Computed values

DFT (PBEsol) predicts that BaCa3Zn2 in P4mm has an elastic tensor component C33 of 35.88 GPa, an elastic tensor component C44 of 14.92 GPa, a ν (Hill average) of 0.231, a longitudinal wave velocity of the polycrystalline aggregate of 3.575 km s⁻¹, a transverse elastic wave velocity in the polycrystal of 2.116 km s⁻¹ and a ΘD (elastic) of 221.1 K. DFT (r2SCAN) gives AuSSb in Pmn21, No. 31 (remark: doubtful: it relaxed to a cell whose proportions differ from the given one's by over 8%) a calculated Eg of 0.00 eV. DFT (PBEsol) gives L21 Fe2GaTi an average DOS within approximately ±0.2 eV of the Fermi level of 0.868 states/eV per atom, an average Fermi velocity of 1.978 10⁵ m/s, a spin polarization ratio near the Fermi energy of -78.96 % and a maximum local spin moment of 0.576 Bohr magnetons. DFT (r2SCAN) predicts that ordered Mg1.5Zn0.5SnO4 in P-3m1, No. 164 has a me* of 0.32 m_e. CAM-B3LYP gives AlCdSbSe in R3m, No. 160 (biaxially strained by -3% in the (0001) plane) a calculated Eg of 3.61 eV. DFT (r2SCAN) predicts that GaMnV in I4mm, No. 107 has a ΔEf of -0.12 eV atom⁻¹. DFT (PBEsol) predicts that AlCuTe2 in P-4m2, No. 115 has a frequency of the lowest Γ-point optical mode (negative values denote imaginary frequencies) of 56.70 cm^-1, a lattice thermal conductivity at 300 K, averaged over x, y and z of 14.43 W/mK, a basal-plane (⊥ c) lattice thermal conductivity at T = 300 K of 14.95 W/mK, a c-axis lattice thermal conductivity at 300 K of 13.38 W/mK and a direction-averaged lattice contribution to the thermal conductivity at 300 K with every element isotopically pure of 14.89 W/mK. Experimentally, AlCuTe2 (I-42d) has a thermal conductivity of 5.6 W/(m K) (300 K, less the electrons' part). Experimentally, AlCuTe2 (chalcopyrite, I-42d) has a thermal conductivity of 0.0325 W/(cm K). PET-OMat-S (machine-learned potential) gives BiSb3Ti4Zr4 in Amm2, No. 38 a highest Γ-point phonon frequency of the simulation cell of 239.6 cm^-1.